First-principles data

δ′-Ti₂N, biaxially strained by -0.75% in the (001) plane / DFT-PBE / a 4.117 angstrom / c-axis lattice parameter 8.914 angstrom / ρ 4.824 g/cm3 / nearest-neighbor distance averaged over all atoms 2.058 angstrom / min. Ti–1NN distance 2.058 angstrom / maximum distance from Ti to its first-shell neighbors 2.066 angstrom [measured: unstrained Ti2N (I41/amd): a = 4.14, c = 8.805 Å (diffraction); unstrained Ti2N (P42/mnm): density = 4.91 g/cm³ (X-ray density)]